DFT results

Q: What does TASK give for CdCl2-type NiCl$_2$ [#166] (+2% isotropic strain within the (0001) plane)?
A: The theoretical band-gap energy is 2.34 eV.
Measurements on unstrained NiCl2 (R-3m) find a band gap of 4.7 eV (single crystal, 100 K, photoconductivity).

Q: What does revPBE give for Pb$_2$SSe [#166]?
A: The theoretical band-gap energy is 0.53 eV.
Experimentally, PbS0.5Se0.5 (alloy, Fm-3m) has a band gap of 0.33 eV (300 K).

Task: estimate the HSE06@PBE result for ZrBr$_4$ [#13].
Answer: theoretical band-gap energy 4.17 eV

Task: estimate the rev-vdW-DF2 result for SnPbSSe [#6] (ε = -2.25% along [010], all other strain components zero) (remark: doubtful: the k-points may have missed a band edge, or a crossing of bands).
Answer: theoretical band-gap energy 0.48 eV

Task: estimate the HSE06 result for InAl$_3$P$_2$As$_2$ [#6] (+1.6% isotropic strain within the (001) plane).
Answer: theoretical band-gap energy 1.84 eV

Q: What does r2SCANh give for GaScO$_3$ [#167] (in the unit cell of InScO$_3$)?
A: The theoretical band-gap energy is 3.84 eV.

Task: estimate the PBEsol result for CuZn$_2$O$_3$ [#5].
Answer: theoretical band-gap energy 0.00 eV

Task: estimate the rev-vdW-DF2 result for SnGe$_3$Se$_4$ [#6] (remark: doubtful).
Answer: theoretical band-gap energy 0.60 eV

Q: What does HSE06@PBE give for cubic GaN?
A: The theoretical band-gap energy is 2.75 eV.
Experiment gives GaN (F-43m) a band gap of 3.3 eV (zincblende, 0 K, direct).

Task: estimate the r2SCANh result for Sc$_2$AlN$_3$ [#71].
Answer: theoretical band-gap energy 1.53 eV

Q: What does HSEsol give for GeSi$_2$O$_6$ [#21] (+1.5% [010] uniaxial strain)?
A: The theoretical band-gap energy is 6.11 eV.

Q: What does GW (G0W0 from PBE) give for Al$_2$Se$_3$ [#146]?
A: The theoretical band-gap energy is 2.43 eV.
Measurements on Al2Se3 (wurtzite, P63mc) find a band gap of 3.1 eV (298 K).

Q: What does PBE give for Pt$_2$GeSi [#26] (under biaxial strain of +2% in the (001) plane, other dimensions fixed)?
A: The theoretical band-gap energy is 0.00 eV.

Q: What does PBE give for Li$_2$Ag$_4$ZnPb [#166] (under biaxial strain of -3.6% in the (0001) plane, other dimensions fixed)?
A: The theoretical band-gap energy is 0.00 eV.

Task: estimate the PBE0 result for S [#154].
Answer: theoretical band-gap energy 3.70 eV
As measured, S (orthorhombic, Fddd) has a band gap of 2.6 eV.

Q: What does vdW-DF-cx give for VTi3Si2Ge2 [Pm]?
A: The theoretical band-gap energy is 0.00 eV.

Task: estimate the HSE06@PBE result for TaNbO$_5$ [#26] (-1.5% [010] uniaxial strain).
Answer: theoretical band-gap energy 4.56 eV

Task: estimate the HSE03 result for Sc$_2$GeHfO$_7$ [#8].
Answer: theoretical band-gap energy 5.99 eV

Task: estimate the r2SCAN0 result for tetragonal ZrO$_2$.
Answer: theoretical band-gap energy 6.89 eV
In experiments on ZrO2 (P42/nmc), the band gap is 5.8 eV (tetragonal).

Q: What does LDA give for RuCo$_4$Ni$_2$ [#8] (-1.6% isotropic strain within the (010) plane)?
A: The theoretical band-gap energy is 0.00 eV.

Task: estimate the LAK result for MgAl$_2$O$_4$ [#160] (-1.5% isotropic strain within the (0001) plane).
Answer: theoretical band-gap energy 5.78 eV

Q: What does LDA (VWN) give for WMoSe$_3$Te [#156] (-2.25% [1-100] uniaxial strain)?
A: The theoretical band-gap energy is 0.62 eV.

Q: What does PBE give for Nb$_2$CN [#12] (ε = +4.5% along [100], all other strain components zero)?
A: The theoretical band-gap energy is 0.00 eV.

Q: What does PBEsol give for TiIn [#166]?
A: The theoretical band-gap energy is 0.00 eV.